{"formula": "CsHg₄As₃", "sg": "P4/mmm, tetragonal", "xc": "PET-MAD-S 1.6 (machine-learned potential)", "lowest zone-centre optic mode frequency (negative when imaginary) [1/cm]": -34.12}
{"formula": "Ga₂In₃AlN₆", "sg": "Pmm2, orthorhombic", "case": "P = 4 GPa", "xc": "GGA-PBEsol", "a-axis lattice constant [Å]": 3.083, "length of lattice vector b [Å]": 4.436, "cell length c [Å]": 9.370, "calculated density [g/cm^3]": 7.709, "mean distance to the closest neighbouring atom [Å]": 2.132, "average Ga-site bond length (6 nearest neighbors) [Å]": 2.170}
{"formula": "TiMoN₂", "sg": "P4/mmm, tetragonal", "xc": "r²SCAN", "a-axis lattice constant [Å]": 3.026, "cell length c [Å]": 4.297, "calculated density [g/cm^3]": 7.255, "mean distance to the closest neighbouring atom [Å]": 2.139}
{"formula": "Li6MnCl8", "sg": "Fm-3m", "xc": "GGA-PBE", "calculated VBM–CBM gap [eV]": 2.28}
{"formula": "gallium(II) sulfide", "sg": "R-3m, rhombohedral", "case": "-1% [1-100] uniaxial strain", "experimental value": "GaS (3R rhombohedral R-3m): highest zone-centre phonon = 362 cm⁻¹ (film, Raman)", "xc": "PBE+D3(BJ)", "remark": "without LO-TO splitting", "highest phonon wavenumber at q = 0 (without LO–TO splitting) [1/cm]": 371}
{"formula": "In₃B₅N₈", "sg": "C2, monoclinic", "xc": "GGA-PBE", "atomic volume [Å^3/atom]": 11.2}
{"formula": "cubic CaZrO3", "sg": "Pm-3m", "experimental value": "volume = 12.99 Å³/atom (diffraction)", "xc": "GGA-PBE", "atomic volume [Å^3/atom]": 14.2}
{"formula": "Ga4PAs2Sb", "sg": "Pm", "xc": "GGA-PBE", "lowest zone-centre optic mode frequency (negative when imaginary) [1/cm]": 46.94}
{"formula": "TiHf2NbSi4", "sg": "Pmmm", "xc": "r²SCAN", "remark": "doubtful: it includes the strain energy of another functional's geometry", "heat of formation [eV atom⁻¹]": -0.42}
{"formula": "LiAlHf2O6", "sg": "P4/mmm", "xc": "GGA-PBEsol", "atomic volume [Å^3/atom]": 12.8}
{"formula": "YScIn₂N₄", "sg": "Pmmm, orthorhombic", "case": "+3% [001] uniaxial strain", "xc": "PET-MAD-S 1.6 (machine-learned potential)", "atomic volume [Å^3/atom]": 13.1}
{"formula": "Hf2PtS5Se", "case": "sheet", "xc": "SCAN", "remark": "doubtful", "EA [eV]": 4.86}